{"formula": "BCT-OZn", "xc": "HSE06@PBE", "calculated smallest direct gap [eV]": 2.583, "observed": "OZn (wurtzite, P63mc): band gap = 3.37 eV (bulk)"}
{"formula": "PtAg4", "sg": "Im-3m", "xc": "PBE", "calculated band gap [eV]": 0.0}
{"formula": "trigonal Hf3Se10Zr2", "sg": "P-3m1, no. 164", "xc": "PBE+D3(BJ)", "lattice constant a [Å]": 3.728, "lattice constant c [Å]": 30.32, "density [g/cm³]": 6.861, "mean distance to the nearest neighbour [Å]": 2.676, "shortest distance from Se to its first shell of neighbours [Å]": 2.671, "longest distance from Se to its first shell of neighbours [Å]": 2.682}
{"formula": "rhombohedral Al3Ga2P5", "sg": "R3m, no. 160", "xc": "LDA", "mean electron mass [m_e]": 0.34}
{"formula": "α-GeTe", "sg": "R3m", "xc": "PET-OMat-S (machine-learned potential)", "volume [Å³/atom]": 28, "observed": "GeTe (Fm-3m): volume = 27.27 Å³/atom (diffraction)"}
{"formula": "monoclinic GeMg2N4Sn", "sg": "Pc, no. 7", "case": "uniaxial [001] strain of -2%", "xc": "PBEsol", "calculated band gap [eV]": 1.8}
{"formula": "tetragonal O6Pb2SnZr", "sg": "I4mm, no. 107", "xc": "PBEsol", "hole mass (harmonic mean over directions) [m_e]": 0.656}
{"formula": "tetragonal MoN2Ta", "sg": "P4/mmm, no. 123", "case": "using the TaNbN2 cell parameters", "xc": "PBE", "remark": "doubtful", "mean Fermi velocity [10⁵ m/s]": 5.493}
{"formula": "hexagonal S2SnTa", "sg": "P6_3/mmc, no. 194", "xc": "r2SCAN", "volume [Å³/atom]": 21, "observed": "volume = 20.49 Å³/atom (diffraction)"}
{"formula": "tetragonal GeO4Zr", "sg": "P4/nbm, no. 125", "xc": "MS2", "remark": "doubtful: it includes the strain energy of another functional's geometry", "energy of formation [eV/atom]": -2.6}
{"formula": "orthorhombic CaCr2O5Sr", "sg": "Pmmm, no. 47", "xc": "HSEsol", "remark": "not the ground state", "net moment [μB/atom]": 0.7}
{"formula": "trigonal Ga8Se7Te", "sg": "P3m1, no. 156", "xc": "HSE06@PBE", "calculated smallest direct gap [eV]": 1.195}
{"formula": "rhombohedral MgO2Zn", "sg": "R-3m, no. 166", "xc": "revPBE+D3(BJ)+U", "energy relative to the Pmc21 structure [meV/atom]": -56.06}
{"formula": "trigonal HgSe2Zn", "sg": "P3m1, no. 156", "case": "+2% [0001] uniaxial strain, lateral dimensions fixed", "xc": "Stillinger-Weber (force field)", "energy relative to the unstrained cell [meV/atom]": 2.660, "uniaxial stress, positive in tension [GPa]": 1.701}
{"formula": "Ga4SSeTe2", "case": "nanosheet, uniaxial strain of +2% parallel to the shortest primitive vector, no Poisson relaxation", "xc": "LDA", "ionization energy [eV]": 5.6}
{"formula": "orthorhombic O6PbSrTi2", "sg": "Pmm2, no. 25", "case": "biaxial ε_∥ = +1.6%, (100) plane", "xc": "r2SCAN", "calculated band gap [eV]": 2.4, "observed": "Pb0.5Sr0.5TiO3 (alloy): optical gap = 3.55 eV (film)"}
{"formula": "hexagonal Li7Mg", "sg": "P-6m2, no. 187", "xc": "MACE-MPA-0 (machine-learned potential)", "volume [Å³/atom]": 20}
{"formula": "monoclinic Al2Ga3InN6", "sg": "Cm, no. 8", "case": "biaxial ε_∥ = +0.5%, (001) plane", "xc": "PBE", "mean electron mass [m_e]": 0.18}
{"formula": "orthorhombic NbO5Ta", "sg": "Pmc2_1, no. 26", "xc": "LDA", "calculated band gap [eV]": 1.8}
{"formula": "trigonal AlGaN2", "sg": "P3m1, no. 156", "xc": "SevenNet-0 (machine-learned potential)", "elastic constant C44 [GPa]": 90.75, "Poisson's ratio (Hill average)": 0.276, "Vickers hardness (empirical estimate) [GPa]": 14.89, "longitudinal speed of sound in a polycrystal [km/s]": 8.287, "transverse speed of sound in a polycrystal [km/s]": 4.610, "elastic Debye temperature [K]": 684.0}
{"formula": "orthorhombic HfO6Sr2Zr", "sg": "Amm2, no. 38", "case": "at 12 GPa", "xc": "PBE", "lattice constant a [Å]": 8.133, "lattice constant b [Å]": 5.750, "lattice constant c [Å]": 5.752, "density [g/cm³]": 6.679, "mean distance to the nearest neighbour [Å]": 2.177, "shortest distance from Zr to its first shell of neighbours [Å]": 2.020}
{"formula": "AgInMo2O8", "sg": "I-4", "case": "at 15 GPa", "xc": "PBE", "volume [Å³/atom]": 11}
{"formula": "Fe3CoMnNi", "sg": "P4mm", "case": "+2.4% shear strain between [001] and [110]", "xc": "optB88-vdW", "remark": "doubtful", "net moment [μB/atom]": 0.9}
{"formula": "rock-salt SbSn", "case": "biaxial ε_∥ = +2.4%, (001) plane", "xc": "SevenNet-l3i5 (machine-learned potential)", "lowest optical phonon at the zone centre (negative if imaginary) [cm⁻¹]": -75.00}
{"formula": "rhombohedral Al2As5In3", "sg": "R3m, no. 160", "case": "biaxial ε_∥ = +2%, (0001) plane", "xc": "GFN1-xTB (tight binding)", "volume [Å³/atom]": 25}
{"formula": "cubic IrSi2", "sg": "Fm-3m, no. 225", "case": "uniaxial [001] strain of -1.2%", "xc": "optB88-vdW", "volume [Å³/atom]": 16}
{"formula": "trigonal Mo3S7SeV", "sg": "P3m1, no. 156", "case": "biaxial ε_∥ = -1.5%, (0001) plane", "xc": "rev-vdW-DF2", "volume [Å³/atom]": 18}
{"formula": "monoclinic B4C4CuLi3", "sg": "P2/m, no. 10", "xc": "PBE", "density [g/cm³]": 3.017, "mean distance to the nearest neighbour [Å]": 1.803, "lattice constant a [Å]": 4.768, "lattice constant b [Å]": 2.765, "lattice constant c [Å]": 7.458, "β of the conventional cell [°]": 100.6}
{"formula": "HfTi2VO8", "sg": "Pmmm", "xc": "PBE", "lowest optical phonon at the zone centre (negative if imaginary) [cm⁻¹]": -248.7}
{"formula": "cubic HgO3Ta", "sg": "Pm-3m, no. 221", "xc": "SCAN", "energy of formation [eV/atom]": -2.0}
{"formula": "rhombohedral O12Sc4Ti3", "sg": "R-3, no. 148", "xc": "PBE", "elastic constant C13 [GPa]": 118.4, "elastic constant C33 [GPa]": 205.9, "elastic constant C44 [GPa]": 115.9}
{"formula": "tetragonal Al2NP", "sg": "P-4m2, no. 115", "xc": "PET-OMAD-S (machine-learned potential)", "lowest optical phonon at the zone centre (negative if imaginary) [cm⁻¹]": 211.8}